DFT results

At the r²SCAN level, In3Al2P2Sb3 (space group R3m) (on the lattice of Ga3Al2P2Sb3) shows an average distance from each atom to its closest neighbor of 2.508 Å and an avg. NN distance at the In site (4 neighbors) of 2.633 Å. At the rVV10 level, VSn3S5Se3 (space group Pm, No. 6) shows a lowest optical phonon frequency at Γ (imaginary shown as negative) of 33.42 1/cm. At the HSE06 level, ScHfAg (space group P21/m, No. 11) shows a volume of 21.1 A^3/atom. According to r2SCAN+D4, BeNaAgSiSe4 (space group I-4) (remark: doubtful: it includes the strain energy of another functional's geometry) has a formation enthalpy of -0.71 eV per atom. According to GFN1-xTB (tight binding), Ti3C (space group R-3c, No. 167) (on the lattice of Ti3O) has a lowest optical phonon frequency at Γ (imaginary shown as negative) of 170.1 1/cm. At the HSE06 level, AlGaZnO4 (space group R3m, No. 160) shows a calculated energy gap of 3.78 eV. At the PET-OMAD-S (machine-learned potential) level, Ta3NbTi2C6 (space group P3m1, No. 156) shows a bulk modulus B0 of 272 GPa. At the LDA (VWN) level, Hf3TeSe (space group Cmcm, No. 63) shows a density of states within about 0.4 eV of the Fermi energy of 0.499 states/eV per atom. At the r²SCAN level, ZrWSn2Se4S4 (space group P-1, No. 2) shows a density of 5.271 g cm⁻³, an average distance from each atom to its closest neighbor of 2.531 Å, a lattice constant a of 7.269 Å, a lattice parameter b of 7.443 Å, a lattice constant c of 7.508 Å and an average distance from S to its 3 nearest neighbors of 2.545 Å. According to PBEsol+D3, zinc-blende mercury selenide (+2% biaxial strain in the (110) plane) has a volume of 28.4 A^3/atom. In experiments on unstrained HgSe (F-43m), the volume is 28.15 Å³/atom (diffraction). According to PBEsol, Ge5SiN8 (space group F-43m) (-1.5% biaxial strain in the (111) plane) (remark: without LO-TO splitting) has a highest optical phonon frequency at Γ of 890 1/cm. At the PET-MAD-S 1.6 (machine-learned potential) level, Fr2LiScBr2Cl4 (space group I4/mmm) shows a bulk modulus B0 of 24 GPa. According to GAM, Sc3Cu2Sn3 (space group P-62m, No. 189) has a formation enthalpy of -0.36 eV per atom. According to rev-vdW-DF2, ordered In2Sb0.5As2.5 (space group Imm2, No. 44) (remark: doubtful: it includes the strain energy of another functional's geometry) has a formation enthalpy of -0.03 eV per atom. According to HSE06, ZrAuZn2 (space group F-43m, No. 216) has a calculated energy gap of 0.00 eV. According to PBEsol, Ca4TeSI2 (space group P2/m, No. 10) (on the lattice of Ba4TeSI2) (remark: without LO-TO splitting) has a highest optical phonon frequency at Γ of 192 1/cm.